Cs<sub>3</sub>Pb<sub>4</sub>CuF<sub>12</sub> in No. 71; HSE06; theoretical smallest direct band-gap energy E<sub>g</sub>,dir 3.83 eV; theoretical E<sub>g</sub>^SOC 3.69 eV; density 5.99 g/cm3; signed distance to the hull of all other phases (positive above) 52 meV atom⁻¹
As<sub>4</sub>SeS<sub>2</sub> in No. 62; HSE06; theoretical smallest direct band-gap energy E<sub>g</sub>,dir 2.56 eV
Ba<sub>2</sub>AlSe<sub>3</sub> in No. 167; HSE06; theoretical smallest direct band-gap energy E<sub>g</sub>,dir 2.65 eV; theoretical E<sub>g</sub>^SOC 2.37 eV
Sr9Bi2Te6 in P-31m; HSE06; theoretical smallest direct band-gap energy E<sub>g</sub>,dir 1.33 eV; theoretical E<sub>g</sub>^SOC 0.64 eV
CsLiWS<sub>4</sub> in No. 82; HSE06+D3; theoretical smallest direct band-gap energy E<sub>g</sub>,dir 2.96 eV; theoretical E<sub>g</sub>^SOC 2.79 eV; density 4.01 g/cm3; signed distance to the hull of all other phases (positive above) 99 meV atom⁻¹
Sc<sub>2</sub>Hf<sub>3</sub>Co<sub>3</sub>Cu<sub>2</sub>Sn<sub>2</sub>Sb<sub>3</sub> in No. 44; r²SCANh; theoretical smallest direct band-gap energy E<sub>g</sub>,dir 0.86 eV; density 9.07 g/cm3
Sr2Y2O5 in Cmcm; HSE06; theoretical smallest direct band-gap energy E<sub>g</sub>,dir 4.84 eV
AgCrSe<sub>2</sub> in No. 160; HSE06; theoretical smallest direct band-gap energy E<sub>g</sub>,dir 1.92 eV; theoretical E<sub>g</sub>^SOC 1.10 eV [expt.: band gap 0.5 eV (ordered layered phase, single crystal, optical conductivity from reflectivity); AgCrSe2 (R3m): smallest direct gap 0.84 eV (film, 100 nm, optical absorption edge)]